{"compound": "fcc Cu", "method": "DFT (PBEsol)", "average DOS within approximately ±0.2 eV of the Fermi level [states/eV per atom]": 0.300, "average vF [10⁵ m/s]": 10.85, "G_VRH [GPa]": 60.48, "VRH Young's modulus [GPa]": 162.4, "C11 [GPa]": 212.9, "C12 [GPa]": 151.2, "expt.": "shear modulus 48.3 GPa (293 K, isotropic aggregate), Young's modulus 124 GPa (wire), C11 176.2 GPa (single crystal, extrapolated to 0 K), C12 123 GPa (fcc, single crystal, 298 K)"}
{"compound": "Ru2VTi", "space_group": "Fm-3m", "method": "r2SCAN meta-GGA", "VRu–TiRu mixing energy (Pm-3m endmembers as reference) [meV per atom]": 17.89}
{"compound": "cubic TaKO3", "system": "-2.4% equibiaxial strain in (001)", "method": "r2SCAN meta-GGA", "ρ_calc [g/cm³]": 7.256, "avg. NN distance rNN [Å]": 2.125, "shortest Ta–neighbor distance in the first coordination shell [Å]": 1.950, "longest center-to-vertex distance in the Ta coordination polyhedron [Å]": 2.016, "out-of-plane strain normal to (001) [%]": 0.922, "expt.": "unstrained TaKO3 (cubic perovskite, Pm-3m): density 7.022 g/cm³ (calculated from crystal structure)"}
{"compound": "CsRb3F4", "space_group": "Pm-3m", "method": "DFT (PBE)", "effective mass of electrons [mₑ]": 0.46}
{"compound": "Ag4BrCl3", "space_group": "Pm-3m", "method": "DFT (PBEsol)", "bulk modulus K [GPa]": 56}
{"compound": "antifluorite Rb2Se", "space_group": "Fm-3m", "method": "DFT-LDA", "calculated energy gap [eV]": 1.72}
{"compound": "ordered Mg0.5Zn0.5O", "space_group": "P-4m2", "system": "-2% equibiaxial strain in (100)", "method": "SCAN", "average volume per atom [Å^3/atom]": 11.5}
{"compound": "NiAs-type SnPt", "space_group": "P63/mmc", "system": "at 2 GPa", "method": "DFT (PBEsol)", "average DOS within approximately ±0.2 eV of the Fermi level [states/eV per atom]": 0.359, "average vF [10⁵ m/s]": 9.797, "G_VRH [GPa]": 48.33, "VRH Young's modulus [GPa]": 131.6, "C11 [GPa]": 196.2, "C12 [GPa]": 148.6}
{"compound": "PbBr2", "space_group": "Fm-3m", "method": "GW (G0W0 from PBEsol)", "calculated min. direct gap [eV]": 3.843, "expt.": "PbBr2 (Pnma): optical gap 3.97 eV (8 K, polarized reflectance)"}
{"compound": "zincblende AlAs", "space_group": "F-43m", "method": "DFT (PBEsol)", "a-axis length [Å]": 5.679, "ρ_calc [g/cm³]": 3.695, "avg. NN distance rNN [Å]": 2.459, "expt.": "a = 5.66 Å (zincblende, 291 K), density 3.76 g/cm³ (zincblende)"}
{"compound": "TiZrHfN3", "space_group": "I4mm", "method": "PET-OMAD-S (machine-learned potential)", "C44 [GPa]": 114.8, "νH": 0.251, "longitudinal sound velocity vl (polycrystalline) [km/s]": 7.011, "transverse sound velocity vt of the polycrystalline aggregate [km/s]": 4.042, "elastic Debye temperature θD [K]": 602.1}
{"compound": "ZnZr", "space_group": "Pm-3m", "method": "PET-OMAD-S (machine-learned potential)", "bulk modulus K [GPa]": 111}
{"compound": "MoMgN2", "space_group": "P63/mmc", "system": "at 16 GPa", "method": "GW (G0W0 from PBE)", "calculated energy gap [eV]": 1.43}
{"compound": "YNaS2", "space_group": "R-3m", "method": "HSE06 hybrid DFT", "calculated min. direct gap [eV]": 4.135}
{"compound": "Mg2CaAs2", "space_group": "P-3m1", "system": "at 2 GPa", "method": "DFT-LDA", "calculated min. direct gap [eV]": 1.810}
{"compound": "L12 Al3Hf", "method": "DFT-LDA", "remark": "without LO-TO splitting", "highest optical phonon frequency at Γ [cm-1]": 324}
{"compound": "Li", "space_group": "Fm-3m", "method": "DFT (PBEsol)", "bulk modulus K [GPa]": 14, "expt.": "Li (Im-3m): bulk modulus 11.1 GPa (293 K)"}
{"compound": "B2 RuAl", "space_group": "Pm-3m", "system": "at 2.5 GPa", "method": "DFT (PBEsol)", "average volume per atom [Å^3/atom]": 13.0, "expt.": "RuAl (Pm-3m) at ambient pressure: volume 13.39 Å³/atom (diffraction)"}
{"compound": "W4Ti", "space_group": "R-3m", "method": "DFT (PBEsol)", "formation energy per atom [eV/atom]": -0.11}
{"compound": "Bi2Mg2Ba", "space_group": "P-3m1", "method": "DFT (PBEsol)", "effective mass of electrons [mₑ]": 0.05}
{"compound": "ordered Ga0.5Al0.5N", "space_group": "R3m", "system": "uniaxial strain ε = +1% along [1-100]", "method": "DFT (PBE)", "strain-induced change in total energy [meV per atom]": 0.980, "σ (uniaxial, tension positive) [GPa]": 2.892}
{"compound": "ordered In0.25Al0.75P", "space_group": "R3m", "system": "lattice parameters set to InAl3As4 values", "method": "DFT (PBEsol)", "orientationally averaged effective hole mass (harmonic average) [mₑ]": 0.281}
{"compound": "CaC6", "space_group": "Pm-3m", "method": "DFT-LDA", "remark": "doubtful: it includes the strain energy of another functional's geometry", "formation energy per atom [eV/atom]": 1.95}
{"compound": "half-Heusler NiScSb", "method": "HSE06 hybrid DFT", "calculated energy gap [eV]": 0.41, "expt.": "band gap 0.38 eV (Arrhenius fit of resistivity)"}
{"compound": "TiZr2NbN4", "space_group": "P-6m2", "system": "on the lattice of HfZr2NbN4", "method": "DFT-LDA", "average DOS within approximately ±0.2 eV of the Fermi level [states/eV per atom]": 0.423}
{"compound": "VMoC", "space_group": "P3m1", "system": "lattice parameters set to TaVC values", "method": "DFT (PBEsol)", "direction-averaged ρλ [10⁻¹⁶ Ω m²]": 9.909, "ρλ figure of merit for basal-plane transport [10⁻¹⁶ Ω m²]": 10.95, "c-axis resistivity scaling figure of merit (ρ0λ) [10⁻¹⁶ Ω m²]": 8.332, "νH": 0.216, "longitudinal sound velocity vl (polycrystalline) [km/s]": 7.000, "transverse sound velocity vt of the polycrystalline aggregate [km/s]": 4.214}
{"compound": "zincblende CdTe", "space_group": "F-43m", "system": "+2% equibiaxial strain in (001)", "method": "SCAN", "calculated min. direct gap [eV]": 0.879, "expt.": "unstrained CdTe (F-43m): band gap 1.5 eV (bulk)"}
{"compound": "NbTa2VC4", "space_group": "P4/mmm", "method": "DFT (PBEsol)", "bulk modulus K [GPa]": 330}
{"compound": "NiAs-type CuSn", "space_group": "P63/mmc", "system": "at 6 GPa", "method": "DFT (PBEsol)", "a-axis length [Å]": 4.043, "lattice constant c [Å]": 4.884, "ρ_calc [g/cm³]": 8.753, "avg. NN distance rNN [Å]": 2.538, "shortest Sn–neighbor distance in the first coordination shell [Å]": 2.635, "longest center-to-vertex distance in the Sn coordination polyhedron [Å]": 2.635, "expt.": "CuSn (NiAs type, P63/mmc) at ambient pressure: a = 4.198, c = 5.096 Å"}
{"compound": "Ti2CAl MAX phase", "space_group": "P63/mmc", "method": "PET-MAD-S 1.6 (machine-learned potential)", "average volume per atom [Å^3/atom]": 13.9}
{"compound": "Sn2GeSi", "space_group": "P-4m2", "system": "+1.2% biaxial strain in the (001) plane", "method": "DFT (PBEsol)", "bulk modulus K [GPa]": 54}
{"compound": "B2 AlCo", "space_group": "Pm-3m", "system": "at 10 GPa", "method": "DFT (PBEsol)", "calculated energy gap [eV]": 0.00, "expt.": "AlCo (Pm-3m) at ambient pressure: band gap 0 eV (metallic, no gap)"}